DFT results

B3LYP predicts that KO6ScTi2 (Fm-3m) has a theoretical lowest direct bandgap of 2.838 eV. PBE gives TiCrSe3 (R3c) a density of 5.529 g/cc, a mean nearest-neighbour distance of 2.529 Å, a lattice parameter a of 6.331 Å, a c-axis lattice parameter of 17.48 Å and a Se-site bond length averaged over the 4 nearest neighbours of 2.560 Å. HSE03 gives CuAu-ordered CuInS2 (P-4m2) (+1% uniaxial strain along [100]) a theoretical bandgap of 0.89 eV. In the lab, unstrained CuInS2 (tetragonal, I-42d) shows a band gap of 1.5 eV (direct). PBEsol predicts that GePt2Si (P21/m) (+3% (010) biaxial strain) has a density of electronic states g(E) within roughly 0.2 eV on either side of the Fermi level of 0.275 states/eV per atom, an E_strain of 17.49 meV/atom and an average in-plane stress (tensile positive) of 5.416 GPa. PBE predicts that Li4AgF5 (R-3m) (+1% biaxial strain in the (0001) plane) has a strain component in the direction normal to (0001) of -0.485 %. r²SCAN gives LiNaO6Ta2 (R3) (remark: doubtful: it includes the strain energy of another functional's geometry) an E_form of -2.86 eV per atom. AM05 gives PdPt5 (P-6m2) a mean atomic volume of 14.9 Å3/atom. PBEsol gives CdCuO7V2 (C2) (remark: doubtful: the run may have ended in a false, metastable or unconverged electronic or spin state) a total magnetic moment per atom of 0.00 μB/atom. LDA predicts that HgS2Zn (P3m1) (-2% (0001) biaxial strain) has a strain component in the direction normal to (0001) of 1.582 %. r²SCAN predicts that CNNbTi (Cm) (-0.75% (001) biaxial strain) has a d_max from Ti to its first coordination shell of 2.192 Å and a strain component in the direction normal to (001) of 0.503 %. PET-MAD-S 1.6+D3(BJ) (machine-learned potential) gives MgS (magnesium sulfide) (P63mc) (-0.75% (11-20) biaxial strain) an E_strain of 0.704 meV/atom and an average in-plane stress (tensile positive) of -0.640 GPa. LDA predicts that Al5As4P (I-4) has an E_form of -0.49 eV per atom. AM05 predicts that Li7O6Ta (R3) (remark: doubtful) has an effective mass of electrons of 2.46 m0. MACE-MPA-0 (machine-learned potential) predicts that NbCrCSi (Pmm2) has an E_form of -0.06 eV per atom. PBEsol predicts that Mn4N (tetramanganese nitride) (P-43m) (remark: doubtful) has a density of 7.671 g/cc, a mean nearest-neighbour distance of 1.786 Å, a lattice parameter a of 3.699 Å and a mean radius of the first coordination shell around the manganese site of 1.786 Å. Measurements on Mn4N (Pm-3m) find a density of 6.789 g/cm³ (X-ray density). PBEsol predicts that ZnSc2GeO6 (P-6m2) has a mean atomic volume of 11.3 Å3/atom. LDA gives TaN (P-6m2) an E_form of -1.54 eV per atom. Measurements on TaN (phase not stated) find a formation enthalpy of -58.2 kcal/mol (298 K). PBEsol gives Co2NiPd (P21/m) a density of electronic states g(E) within roughly 0.2 eV on either side of the Fermi level of 1.099 states/eV per atom, a spin polarization ratio near the Fermi energy of -71.70 % and a largest atomic spin magnetic moment of 1.798 Bohr magnetons. r²SCAN predicts that La2Si3Y2 (P-6m2) (at 3 GPa) has a lattice parameter a of 4.709 Å, a c-axis lattice parameter of 10.95 Å, a density of 4.264 g/cc, a mean nearest-neighbour distance of 2.742 Å, a d_min(Y–first shell) of 2.719 Å and a d_max from Y to its first coordination shell of 2.979 Å. MACE-MPA-0 (machine-learned potential) predicts that NiTe4Ti (P2/m) has a polycrystalline shear modulus in the Voigt-Reuss-Hill approximation of 14.73 GPa and a Young's modulus E in the Hill approximation of 38.79 GPa. LDA predicts that HfO4Ta (P21/c) has a mean atomic volume of 11.7 Å3/atom. vdW-DF-C09 gives NiCu (Cmmm) a mean atomic volume of 10.9 Å3/atom. PBE+U predicts that F6HgK2Ni (Fm-3m) has a largest atomic spin magnetic moment of 1.820 Bohr magnetons. RPBE predicts that trirutile-type magnesium tantalate (+3.6% axial strain in the [001] direction) (remark: doubtful: the k-points may have missed a band edge, or a crossing of bands) has an effective mass of electrons of 1.32 m0. PBE predicts that SeTe3Zn4 (R3m) (uniaxial strain ∥ [0001]: +1.5%, transverse dimensions constant) has an E_strain of 1.540 meV/atom and a stress along the uniaxial loading direction (positive for tension) of 1.292 GPa. rev-vdW-DF2 predicts that brucite H2MgO2 has a hole conductivity effective mass (directional harmonic mean) of 1.292 m0, a polycrystalline shear modulus in the Voigt-Reuss-Hill approximation of 42.36 GPa, a Young's modulus E in the Hill approximation of 101.2 GPa, an elastic tensor component C11 of 166.2 GPa and an elastic tensor component C12 of 46.44 GPa. Measurements on it find a shear modulus of 33.4 GPa (Brillouin elastic constants), a C11 of 156.7 GPa (brucite, trigonal, single crystal, 300 K, Brillouin scattering) and a C12 of 44.4 GPa (brucite (CdI2-type, trigonal), single crystal, 300 K, Brillouin spectroscopy). Stillinger-Weber (force field) predicts that STe2Zn3 (P3m1) (remark: without LO-TO splitting) has a top zone-centre optical mode of 409 cm^-1. PBE predicts that Au3KS2 (C2/m) has an E_form of -0.33 eV per atom. r²SCAN predicts that HfO8Ti2W (Pmm2) (+1.5% (001) biaxial strain) has a density of electronic states g(E) within roughly 0.4 eV on either side of the Fermi level of 0.142 states/eV per atom. MACE-MPA-0 (machine-learned potential) predicts that As3CoHf3Ru2 (Amm2) has an E_form of -0.78 eV per atom. PBE+D3 gives AlAsB2P2 (P3m1) (+1.2% axial strain in the [0001] direction) a lowest Γ-point phonon frequency excluding acoustic modes (imaginary reported as negative) of 106.8 cm^-1. PBE gives AsNb4P3 (Cc) (Cc configuration, 38% heteroatomic pairs) an E_form of -0.95 eV per atom.